Calculated properties

Within r²SCAN+U, monoclinic Mn4AsF5 (C2, #5) is found to have a formation energy of -2.17 eV per atom.
hexagonal NaBaP (P-62m, #189) was studied in r2SCAN meta-GGA, where its calculated density equals 3.72 g/cm3, its E_hull (compound itself excluded from the hull) equals -72 meV/atom and its cohesive energy per atom equals 3.15 eV per atom.
As measured, CaRuO3 (Pnma) has a volume of 11.29 Å³/atom (diffraction). CaRuO3 (Cmcm) was studied in r2SCAN meta-GGA, where its volume per atom equals 11.2 Å3/atom.
In the lab, CaHfO3 (Pnma) shows a formation enthalpy of -425.1 kcal/mol, or -3.687 eV/atom (298 K). rhombohedral calcium hafnate (R-3, #148) was studied in r²SCANh, where its formation energy equals -3.64 eV per atom.
Within r²SCAN+U+rVV10, monoclinic Co2CrCl6 (C2/m, #12) is found to have a degree of spin polarisation of a current flowing in the best direction of 0.0 %, a largest altermagnetic splitting between spin-up and spin-down bands of 0.00 eV and an average altermagnetic spin splitting of 0.000 eV.
Within r²SCAN+rVV10, rhombohedral NaY2CuTe4 (R3m, #160) is found to have a calculated density of 5.47 g/cm3, an E_hull (compound itself excluded from the hull) of 21 meV/atom and a cohesive energy per atom of 4.30 eV per atom.
monoclinic LuCu2ScS4 (Pm, #6) was studied in DD-r²SCANH with spin-orbit coupling, where its minimum direct energy gap less the fundamental gap with the dielectric-dependent hybrid DD-r²SCANH equals 0.29 eV.
rhombohedral Cs3PS3 (R3m, #160) was studied in r²SCAN+rVV10, where its calculated density equals 3.82 g/cm3 and its cohesive energy per atom equals 3.31 eV per atom.
Within r2SCAN meta-GGA, K2Sr(O2)2 (Ibam) is found to have a calculated density of 3.26 g/cm3 and a cohesive energy per atom of 3.70 eV per atom.
Hf5Si3C (P63/mcm) was studied in r2SCAN meta-GGA, where its calculated density equals 11.08 g/cm3, its E_hull (compound itself excluded from the hull) equals 25 meV/atom, its cohesive energy per atom equals 6.86 eV per atom and its electronic density of states at the Fermi level N(E_F) equals 0.48 per eV per atom.
NaSbO2(OH)2 (Fdd2) was studied in r²SCAN+rVV10, where its volume per atom equals 9.4 Å3/atom.
rhombohedral Li3TeS3Cl (R3m, #160) was studied in HSE06 hybrid DFT, where its calculated smallest direct gap equals 3.42 eV.
orthorhombic Gd2MnFeC4 (Amm2, #38) (double counting: fixed, kelvin: 600) was studied in PBEsol+DMFT at 600 K with a fixed double counting, paramagnetic, where its charge gap of the paramagnetic DMFT solution equals 0.0 eV, its local magnetic moment at long times in dynamical mean-field theory equals 2.0 μ_B and its DMFT instantaneous local magnetic moment equals 2.65 μ_B.
La2NiCuZn4 (Amm2) was studied in DFT (PBE), where its formation energy equals -0.35 eV per atom.
SrCoO2 (I-42d) was studied in r²SCAN+U, where its largest local moment equals 2.47 μ_B, its μ_0M_s equals 0.00 T and its energetic preference for ferromagnetism over the lowest-lying alternative ordering equals -12.2 meV per magnetic atom.
monoclinic K2NbBr4F2 (C2/m, #12) was studied in constrained RPA (on PBEsol's bands without spin), where its energy cost of moving an electron between two ions divided by the hopping broadening of its orbitals equals 6.29, its cRPA U/W ratio of the frontier d bands equals 5.92 and its constrained-RPA on-site interaction U for the frontier d manifold equals 3.1 eV.